Mn2IrNi3Ga2 [P-4m2]
functional: DFT (r2SCAN)
volume: 13 Å^3/atom

trigonal niobium subcarbide [P-3m1], +2% biaxial strain in the (11-20) plane
functional: HSEsol
volume: 14 Å^3/atom

orthorhombic C₁₂H₈O₄S₄ [C222₁], +1.2% biaxial strain in the (001) plane
functional: r²SCAN+D3(BJ)
volume: 11 Å^3/atom
expt.: unstrained C12H8O4S4 (C2221): volume 11.22 Å³/atom (293 K, diffraction)

cubic lithium orthotantalate [I-43m]
functional: hybrid DFT (HSE06)
volume: 9 Å^3/atom
expt.: Li3TaO4 (C2/c): volume 9.39 Å³/atom (diffraction)